Q: What does r2SCAN give for CrB-type HfAl?
A: The ΔE<sub>f</sub> is -0.45 eV/atom.
Measurements on it find a formation enthalpy of -79.79 kJ/mol (direct synthesis calorimetry).

Task: estimate the PBE result for chalcopyrite TlCuS<sub>2</sub>.
Answer: average volume per atom 23.1 A^3/atom
Experimentally, it has a volume of 21.87 Å³/atom (diffraction).

Q: What does r²SCAN+U give for Au2AlCrO4 [P-3m1]?
A: The magnetic moment is 0.00 Bohr magnetons per atom.

Q: What does HSEsol give for orthorhombic SrLuCuS<sub>3</sub> [Cmcm]?
A: The ΔE<sub>f</sub> is -1.91 eV/atom.

Task: estimate the r2SCAN result for rhombohedral Zr<sub>2</sub>BeC<sub>2</sub> [R3m].
Answer: average volume per atom 11.5 A^3/atom

Q: What does r2SCAN give for CrNbN [P4/nmm]?
A: The highest magnetic moment on any atom is 1.33 Bohr magnetons, the saturation magnetization is 0.00 T, the modulus of the electron spin polarization P(E<sub>F</sub>) is 0.0 % and the energy gain of the FM state over the most stable alternative spin configuration is -48 meV per magnetic atom.

Task: estimate the r²SCAN+U result for triclinic NiFeF<sub>6</sub> [P-1].
Answer: ΔE<sub>f</sub> -2.22 eV/atom

Task: estimate the HSE06 result for tetragonal NaMgP [P4/nmm].
Answer: ΔE<sub>f</sub> -0.71 eV/atom